Calculated properties

| formula | space group | method | result | measured |
|---|---|---|---|---|
| RuPd2F8 | C2/m, #12 | HSE06 | computed smallest valence-to-conduction band separation at the same k-point 2.52 eV | - |
| C6H13HgNO2Se | P2_1, #4 | r2SCAN+rVV10 | V/N 10.3 Å³ per atom | volume 11.13 Å³/atom (293 K, diffraction) |